formula & space group & system & theory & remark & result & expt. \\
\hline
CaMg2MnSe4 & Fmmm & - & MN15 & - & largest spin moment on one atom 4.487 μB & - \\
orthorhombic Fe$_7$Pt & Cmmm & - & MACE-MPA-0 (machine-learned potential) & - & formation energy 0.03 eV/atom & - \\
V3AlN & Cmcm & on the lattice of V3GaN & HSE & - & calculated band gap 0.00 eV & - \\
trigonal TiSn$_2$O$_6$ & P$\bar{3}$1m & in the unit cell of ZrSn$_2$O$_6$ & DSH & - & calculated band gap 4.43 eV & - \\
Zn2InP2 & I4/mmm & - & HSEsol+SOC & - & density of states within about 0.2 eV of the Fermi level 0.331 states/eV per atom & - \\
orthorhombic Nb$_2$PtAg$_3$ & Pmm2 & - & r²SCAN & - & formation energy 0.02 eV/atom & - \\
tetragonal IrAl$_8$ & I4/mmm & 10 GPa & DFT-LDA & - & density of states within about 0.2 eV of the Fermi level 0.415 states/eV per atom & - \\
Ga5P3Se3 & Pmm2 & - & PET-MAD-S 1.6 (machine-learned potential) & - & shear modulus (Hill average) 34.76 GPa; Young's modulus (Hill average) 86.15 GPa; Poisson's ratio (Hill average) 0.239; longitudinal speed of sound in a polycrystal 4.705 km/s; transverse speed of sound in a polycrystal 2.755 km/s; elastic Debye temperature 322.8 K & - \\
cubic Cs2UI6 & No. 225 & - & PET-OMat-S (machine-learned potential) & - & formation energy -1.37 eV/atom & - \\
orthorhombic HgZnSeTe & Pmn2$_1$ & -1% strain applied along the [100] axis & r²SCAN & - & lattice constant a 4.256 Å; lattice constant b 8.745 Å; lattice constant c 6.117 Å; density 6.893 g/cm³; mean distance to the nearest neighbour 2.571 Å; shortest distance from Hg to its first shell of neighbours 2.687 Å & - \\
trigonal Mg$_5$ZnSe$_3$Te$_3$ & P3m1 & - & DFT-LDA & - & hole mass (harmonic mean over directions) 0.335 m_e & - \\
tetragonal TaNi$_4$Al$_5$ & P4/mmm & - & r2SCAN-L & doubtful: it includes the strain energy of another functional's geometry & formation energy -0.59 eV/atom & - \\
monoclinic Ta$_3$AgAu & Cm & - & GGA-PBEsol & - & density of states within about 0.4 eV of the Fermi level 0.583 states/eV per atom; energy relative to the I4mm order -1.027 meV/atom & - \\
ThSi2-type barium digermanide & - & - & r²SCAN & - & density of states within about 0.2 eV of the Fermi level 0.345 states/eV per atom & - \\
TaCu3Al & Cmcm & - & r²SCAN & - & formation energy -0.05 eV/atom & - \\
HfSn4S8Se2 & C2/m & -3% biaxial strain in the (001) plane & HSE06+D3(BJ) & - & calculated smallest direct gap 1.729 eV & - \\
tetragonal VNi$_2$Al & P4/mmm & - & HSE & - & calculated band gap 0.00 eV & VNi2Al (Heusler, Fm-3m): band gap = 0 eV (a metal, no gap) \\
Ti2FeIr2CuGa2 & P-4m2 & -1% biaxial strain in the (001) plane & MACE-MPA-0 (machine-learned potential) & - & energy relative to the unstrained cell 1.458 meV/atom; mean in-plane stress, positive in tension -1.599 GPa & - \\
tetragonal Hf$_5$Zn$_4$Al & P4/mmm & - & GGA-PBEsol & - & volume 17.5 Å³/atom & - \\
hexagonal niobium diboride & P6$_3$/mmc & in the unit cell of WB$_2$ & r²SCAN & - & density of states within about 0.4 eV of the Fermi level 0.116 states/eV per atom; elastic constant C13 243.7 GPa; elastic constant C33 788.2 GPa; elastic constant C44 297.2 GPa & - \\
BaSn3S4 & Cmmm & - & r²SCAN & - & density 4.807 g/cm³; mean distance to the nearest neighbour 2.952 Å; lattice constant a 8.482 Å; lattice constant b 11.96 Å; lattice constant c 4.234 Å; mean distance from the Sn site to its 6 nearest neighbours 2.969 Å & - \\
triclinic Ag$_2$HgGeSOTe$_2$ & P1 & -0.5% biaxial strain parallel to (001) & GGA-PBEsol & - & volume 23.0 Å³/atom & - \\
Nb3In & Pm-3n & +0.75% uniaxial strain along [110] & r²SCAN & - & volume 18.7 Å³/atom & unstrained Nb3In (Pm-3n): volume = 18.64 Å³/atom (diffraction) \\
cubic Pb$_2$ScBiO$_6$ & Fm$\bar{3}$m & in the unit cell of Ba$_2$ScBiO$_6$ & HSE & - & calculated smallest direct gap 3.399 eV & - \\